DFT results

We ran HSEsol on Cd2HgS3 (Cc) and found that its volume is 25 Å³ per atom. We ran r2SCAN+rVV10 on Ba2CdAs2 (Ibam) and found that its volume is 32 Å³ per atom. Experimentally, Ba2CdAs2 (Cmc21) has a volume of 32.18 Å³/atom (150 K, diffraction). When AgGa32SiBi16P15 (P2) (no spin) is calculated with r2SCAN+rVV10, the volume is 25 Å³ per atom. We ran r2SCAN+rVV10 on SnAg2BaS4 (I-42m) and found that its volume is 25 Å³ per atom. In the lab, SnAg2BaS4 (I222) shows a volume of 24.78 Å³/atom (diffraction). When Ag2MgSiTe4 (I-42m) is calculated with r2SCAN meta-GGA, the volume is 31 Å³ per atom. We ran r2SCAN+rVV10 on In4IrSr (Pmma) and found that its volume is 24 Å³ per atom. When TiTa2C2 (C2/c) is calculated with DFT (PBEsol), the volume is 12 Å³ per atom. When Ga2SiSe (I-42d) is calculated with HSE06+D3, the volume is 22 Å³ per atom.